Calculated properties

gamma-TiCu in No. 129, 4 GPa | PET-OMAD-S (machine-learned potential) | lowest optical phonon frequency at Γ (imaginary shown as negative) 185.3 cm-1
GdAgMnO4 in P4/nmm | PBE+U | length of lattice vector a 3.701 angstrom | c-axis lattice parameter 12.93 angstrom
zinc-blende BP in F-43m | DFT (PBEsol) | m_h* (harmonic average over directions) 0.276 m_e
IrCuAl2 in P4/mmm, on the lattice of CoCuAl2 | MS2 | density of states within about 0.2 eV of the Fermi energy 0.242 states/eV per atom | mean Fermi velocity ⟨v_F⟩ 7.724 10⁵ m/s
orthorhombic ordered Ga0.5Al0.5P in No. 25 | GFN1-xTB (tight binding) | cell volume per atom 21.9 Å³ per atom
monoclinic Ni2Cr2O7 in No. 12 | PBE+U | length of lattice vector a 6.089 angstrom | lattice parameter b 8.783 angstrom | c-axis lattice parameter 5.009 angstrom | conventional unit-cell parameter β 100.0 deg
tetragonal Na4MnN2S in No. 123 | MACE-MPA-0 (machine-learned potential) (remark: without LO-TO splitting) | maximum zone-center phonon frequency (no LO-TO splitting) 509 cm-1
hexagonal ordered In0.5Ga0.5S in No. 187 | r2SCAN+D3(BJ) (remark: doubtful: it includes the strain energy of another functional's geometry) | ΔH_f -0.77 eV per atom
cubic perovskite KZnF3 in Pm-3m, -1.6% uniaxial strain along [001] | AM05 | one-third of the trace of the high-frequency dielectric tensor 2.365 | n_∞ (orientational average) 1.538 | Δn (n_e − n_o) -0.001; vs experimental value: unstrained KZnF3 (Pm-3m): electronic permittivity = 2.17 (single crystal, infrared reflectivity at room temperature), refractive index = 1.53 (at 589 nm)
tetragonal BaSnTi2O6 in No. 99 | WC | electron band mass 0.85 m_e
rhombohedral MnPtO3 in No. 161 | PET-OMat-S (machine-learned potential) | Voigt–Reuss–Hill shear modulus 56.47 GPa | E_Hill 151.9 GPa | elastic constant C11 266.2 GPa | elastic constant C12 150.9 GPa | elastic constant C13 136.0 GPa | elastic constant C33 163.2 GPa
orthorhombic ordered Ba0.5Sr0.5Hf0.5Zr0.5O3 in No. 47, under uniaxial strain of -0.5% in the [001] direction | B3LYP | calculated bandgap 5.35 eV
trigonal HfSi3C2Ge2 in No. 156 | rVV10 | cell volume per atom 15.5 Å³ per atom
FePd9 in P-6m2, on the lattice of FeCo9 | DFT (PBE) | density of states within about 0.2 eV of the Fermi energy 1.349 states/eV per atom | spin polarization near E_F 9.97 % | max. atomic spin moment m_s 2.366 μB
In2Te3, free-standing 2D crystal | r2SCAN meta-GGA | in-plane ⟨Y_2D⟩ 57.51 N/m
trigonal Sn2GeSTe2 in No. 156 | DFT (PBEsol) | length of lattice vector a 4.221 angstrom | c-axis lattice parameter 10.46 angstrom | ρ_calc 6.149 g cm⁻³ | mean nearest-neighbour distance 2.893 angstrom
tetragonal ordered Ta0.5Nb0.5Ga3 in No. 123 | WC | calculated bandgap 0.00 eV
emplectite (CuBiS2), under uniaxial strain of -1.5% in the [100] direction | DFT (PBE) | m_h* (harmonic average over directions) 2.752 m_e | total energy per atom referenced to zero strain 1.131 meV/atom | uniaxial stress (tension positive) -0.995 GPa
ScGaB2N4 in P-42m | DFT (PBE) | cell volume per atom 9.2 Å³ per atom
TaW2Co2 in I4/mmm | DFT-LDA | density of states within about 0.2 eV of the Fermi energy 1.056 states/eV per atom
rhombohedral ZnSnS3 in No. 161 | revPBE+D3 (remark: doubtful: it includes the strain energy of another functional's geometry) | total energy with respect to the P3m1 structure 4.48 meV/atom
monoclinic ordered Sb2S1.5Te1.5 in No. 10 | MACE-MPA-0+D3(BJ) (machine-learned potential) (remark: without LO-TO splitting) | maximum zone-center phonon frequency (no LO-TO splitting) 236 cm-1
TaRuN2 in P-6 | DFT-LDA (remark: doubtful: it includes the strain energy of another functional's geometry) | ΔH_f -0.64 eV per atom
trigonal BiTe in No. 164, +2.4% biaxial strain parallel to (0001) | GFN1-xTB (tight binding) | total energy per atom referenced to zero strain 5.457 meV/atom | mean in-plane stress (negative in compression) 1.189 GPa
trigonal In2GaPAs2 in No. 156 | r2SCAN meta-GGA (remark: without LO-TO splitting) | maximum zone-center phonon frequency (no LO-TO splitting) 356 cm-1
SnSiC2 in P3m1, +3% uniaxial strain along [1-100] | DFT (PBEsol) | length of lattice vector a 3.390 angstrom | c-axis lattice parameter 16.35 angstrom | ρ_calc 5.329 g cm⁻³ | mean nearest-neighbour distance 1.970 angstrom | smallest first-neighbour distance of tin 2.105 angstrom | distance from tin to the furthest atom in its first coordination sphere 2.200 angstrom
orthorhombic MnFe2Ni3 in No. 47, +0.75% biaxial strain parallel to (100) | DFT (PBEsol) | magnetization M 1.39 μB per atom
monoclinic ordered GaP0.5Sb0.25As0.25 in No. 8, -1.2% biaxial strain parallel to (001) | DFT (PBEsol) | cell volume per atom 22.3 Å³ per atom
trigonal HfSeTe in No. 156 | PET-MAD-S 1.6 (machine-learned potential) (remark: doubtful: it includes the strain energy of another functional's geometry) | ΔH_f -1.25 eV per atom
trigonal MgCd4ZnS6 in No. 156, +2.4% biaxial strain parallel to (10-10) | PET-MAD-S 1.6 (machine-learned potential) | total energy per atom referenced to zero strain 7.435 meV/atom | mean in-plane stress (negative in compression) 2.067 GPa
trigonal PtMoSeTe3 in No. 156 | DFT-LDA (remark: doubtful: it includes the strain energy of another functional's geometry) | ΔH_f -0.22 eV per atom
monoclinic NbCr2ZrP4 in No. 6, 6 GPa | DFT (PBEsol) | density of states within about 0.2 eV of the Fermi energy 0.525 states/eV per atom | spin polarization near E_F 10.72 % | max. atomic spin moment m_s 2.465 μB